According to r²SCAN+D3(BJ), Ba1 Cd3 Pt1 (#107) has a density of states within about 0.2 eV of the Fermi level of 0.463 states/eV per atom.
At the MACE-MPA-0 (machine-learned potential) level, Hg2 Se1 Te1 (#156) shows a volume of 34.1 Å³ per atom.
At the r²SCAN level, Cd2 Mg2 Se1 Te3 (#156) (+3% shear, axes [1-100] and [11-20]) shows an energy relative to the unstrained cell of 1.264 meV/atom and a shear stress of 0.414 GPa.
At the LDA level, Sr2Hf3S8 (C2/m) (remark: doubtful: it includes the strain energy of another functional's geometry) shows a formation energy of -1.88 eV per atom.
According to PET-OMat-S (machine-learned potential), Rb1 S2 Tl1 (#187) has a lowest optical phonon at the zone centre (negative if imaginary) of 57.13 cm⁻¹.
At the PBEsol level, Au5 V3 (#38) (at the lattice parameters of V3Ir5) (remark: doubtful) shows a density of states within about 0.2 eV of the Fermi level of 1.021 states/eV per atom, a spin polarisation near the Fermi level of 18.49 % and a largest spin moment on one atom of 1.196 μB.
At the PET-MAD-S 1.6 (machine-learned potential) level, wurtzite SiGe shows a volume of 21.4 Å³ per atom.
At the HISS+SOC level, Ge2 Nb1 Sc2 Ta1 (#115) shows a calculated band gap of 0.00 eV.
According to LDA, Pb2 S1 Sn1 Te2 (#156) (P = 3 GPa) (remark: doubtful: the gap is so narrow that the bands may be crossed or inverted) has a calculated band gap of 0.09 eV.
At the DD-RSH-CAM level, Sr2SSe (P4/mmm) shows a calculated smallest direct gap of 3.834 eV.
According to vdW-DF3-opt1, Cs2K2ZnP2 (R-3m) (+1.5% biaxial strain in the (11-20) plane) has a calculated band gap of 0.76 eV.
According to PBEsol, monoclinic hafnia (#14) (ε_[001] = +3%, uniaxial) has a lowest optical phonon at the zone centre (negative if imaginary) of 103.3 cm⁻¹, a mean lattice thermal conductivity at 300 K of 10.84 W/(m K) and a mean lattice thermal conductivity at 300 K with a single isotope of each element of 10.87 W/(m K). In experiments on unstrained HfO2 (monoclinic, P21/c), the thermal conductivity is 1.14 W/(m K).
According to rVV10, monoclinic Ba2BiSbO6 (ε_[100] = +3%, uniaxial) has a volume of 16.5 Å³ per atom. Experiment gives unstrained Ba2BiSbO6 (C2/m) a volume of 15.54 Å³/atom (diffraction).
At the r²SCAN level, Al1 In1 N4 Sc2 (#65) (-3% equibiaxial strain in (100)) shows a volume of 10.5 Å³ per atom.
At the LDA+SOC level, Li2 Na1 P1 (#160) (remark: doubtful) shows a hole mass (harmonic mean over directions) of 0.384 m_e.
At the r²SCAN level, O8 Ti1 Zn6 (#225) (ε_[111] = +0.75%, uniaxial) shows a lattice constant a of 8.534 Å, a density of 6.073 g/cm³, a mean distance to the nearest neighbour of 2.053 Å, a shortest distance from Ti to its first shell of neighbours of 1.966 Å, a longest distance from Ti to its first shell of neighbours of 1.966 Å and a mean transverse strain of -0.221 %.
According to HSE06, Ga7 P1 Sb6 (#119) (at the lattice parameters of Al7PSb6) has a calculated band gap of 0.67 eV.
At the MACE-MPA-0 (machine-learned potential) level, Al1 In1 O7 Si2 (#5) shows a volume of 11.0 Å³ per atom.
At the AM05 level, RbTlIn2Se2 (P-1) shows a calculated band gap of 0.00 eV.
According to RS-DDH, Zn5Hg3S8 (P3m1) has a calculated band gap of 1.41 eV.
According to PBEsol+SOC, V4SnTe8 (F-43m) has a net magnetic moment of 0.32 μB per atom.
At the WC level, Hf1 Ti1 Zn2 (#225) shows a density of states within about 0.2 eV of the Fermi level of 0.327 states/eV per atom and a mean Fermi velocity of 3.022 10⁵ m/s.
At the r²SCAN level, CrVO4-type gallium orthophosphate (#63) (at the lattice parameters of AlPO4) shows a mean distance to the nearest neighbour of 1.582 Å and a mean distance from the Ga site to its 6 nearest neighbours of 1.955 Å.
According to RPA@r²SCAN, Al1 B2 In1 N4 (#82) has a formation energy of -0.71 eV per atom.
At the MACE-MPA-0 (machine-learned potential) level, N1 Nd3 Pb1 (#221) shows a formation energy of -0.91 eV per atom.
At the OFR2 level, Al1 As6 Ga4 Sc1 (#156) (remark: doubtful) shows a mean electron effective mass of 0.86 electron masses.
According to r²SCAN, Al2 As4 Ga3 P1 (#160) has a hole mass (harmonic mean over directions) of 0.197 m_e.
According to LDA, sodium silicide (#156) has a formation energy of 0.01 eV per atom.
According to optB86b-vdW, Pb4ZnS5 (I4) (remark: doubtful: it includes the strain energy of another functional's geometry) has a formation energy of -0.64 eV per atom.
At the HSE06 level, 1T-platinum ditelluride (+1.5% shear, axes [1-100] and [11-20]) shows a density of states within about 0.2 eV of the Fermi level of 0.311 states/eV per atom, a mean Fermi velocity of 5.395 10⁵ m/s, an energy relative to the unstrained cell of 1.000 meV/atom and a shear stress of 0.849 GPa.
According to optB88-vdW, 3R-NbS2 (R3m) (+1% biaxial strain in the (0001) plane, other dimensions held) has a lowest optical phonon at the zone centre (negative if imaginary) of 201.1 cm⁻¹.
According to r²SCAN, Pb2Cd2S3Se (R-3m) has a volume of 23.9 Å³ per atom.